Simulation summary

| Compound | Symmetry | System | Method | Remark | Result | observed |
|---|---|---|---|---|---|---|
| S | Pm-3m | - | PET-MAD-S 1.6 (machine-learned potential) | - | volume 17 Å³/atom | S (Fddd): volume = 25.32 Å³/atom (diffraction) |
| ZrO2 | P42/nmc | -1.5% biaxial strain in the (100) plane | mBJ | doubtful | hole mass (harmonic mean over directions) 1.508 m_e | - |
| ZnCdAl | P4mm | - | DFT (LDA) | - | density of states within about 0.2 eV of the Fermi level 0.262 states/eV per atom; mean Fermi velocity 10.94 10⁵ m/s | - |
| Sr₂ZrTiO₆ | Fm-3m, cubic | - | DFT (PBEsol) | - | calculated band gap 2.4 eV | - |
| FeI2 | - | sheet, +1.2% biaxial strain in its plane | PW91 | - | work function 5.1 eV | - |
| AgAu3O8 | Amm2 | - | PBE+D3(BJ) | - | density of states within about 0.4 eV of the Fermi level 0.329 states/eV per atom | - |
| Pt₂Zn₃ | P6₃/mmc, hexagonal | on the lattice of Pt2Sn3 | PET-OMat-S (machine-learned potential) | - | bulk modulus 23 GPa | - |
| SnCuO₂ | P4mm, tetragonal | - | PBE+D3(BJ) | - | volume 15 Å³/atom | - |
| Ba₂RuNbO₆ | P4/mmm, tetragonal | +2.4% biaxial strain in the (110) plane | DFT (PBE) | - | strain normal to the (110) plane -1.581 % | - |
| SnSi₂ | P-3m1, trigonal | on the lattice of GeSi2 | DFT (PBEsol) | - | density of states within about 0.2 eV of the Fermi level 0.134 states/eV per atom; shear modulus (Hill average) 28.12 GPa; Young's modulus (Hill average) 78.68 GPa; elastic constant C11 164.7 GPa; elastic constant C12 125.7 GPa; elastic constant C13 96.03 GPa | - |
| HZO | Pc, monoclinic | +1.6% uniaxial strain along [010] | MACE-MPA-0 (machine-learned potential) | - | volume 12 Å³/atom | - |
| Mg2YNbO6 | Cc | - | DFT (PBE) | - | mean distance from the Nb site to its 6 nearest neighbours 2.030 Å | - |
| Ge₃Sn₂C₃ | P3m1, trigonal | at 2 GPa | DFT (LDA) | - | density of states within about 0.2 eV of the Fermi level 0.310 states/eV per atom | - |
| TaNbO5 | Cmcm | - | MACE-MPA-0 (machine-learned potential) | - | volume 19 Å³/atom | - |
| Ba2TiSnO6 | Fm-3m | +1.2% biaxial strain in the (001) plane | rigid-ion Morse (force field) | - | energy relative to the unstrained cell 2.798 meV/atom; mean in-plane stress, positive in tension 2.735 GPa | - |
| hexagonal Laves phase YOs₂ | - | - | DFT (r2SCAN) | - | lattice constant a 5.267 Å; lattice constant c 8.930 Å; density 14.53 g/cm³; mean distance to the nearest neighbour 2.768 Å | a = 5.303, c = 8.786 Å (MgZn2 type) |
| AlSiGeTaO₈ | I-4m2, tetragonal | - | hybrid DFT (HSE06) | - | calculated smallest direct gap 5.893 eV | - |
| AuSi4 | Ccce | - | PET-OMat-S (machine-learned potential) | without LO-TO splitting | highest zone-center phonon frequency 370 cm-1 | - |
| NiAs-type manganese telluride | - | -3% biaxial strain in the (0001) plane, other dimensions held | hybrid DFT (HSE06) | - | net magnetic moment 0.0 μB/atom | - |
| ZnInGaTe₄ | C2, monoclinic | -3% biaxial strain in the (001) plane | DFT (r2SCAN) | - | volume 31 Å³/atom | - |
| Zn₂SeTe | P3m1, trigonal | - | Stillinger-Weber (force field) | - | elastic constant C44 28.31 GPa; Poisson's ratio (Hill average) 0.316; longitudinal speed of sound in a polycrystal 4.722 km/s; transverse speed of sound in a polycrystal 2.448 km/s; elastic Debye temperature 276.6 K | - |
| ScInN₂ | P3m1, trigonal | -3% biaxial strain in the (0001) plane | PET-OMAD-S (machine-learned potential) | - | volume 14 Å³/atom | - |
| CdHgBe₂S₄ | P3m1, trigonal | -1.5% uniaxial strain along [0001] | PBE+rVV10L | - | calculated smallest direct gap 0.969 eV | - |
| HfF₂I₂ | Cmmm, orthorhombic | at 1 GPa | PBE+D3(BJ) | - | longest distance from F to its first shell of neighbours 2.059 Å; change in volume -3.902 % | - |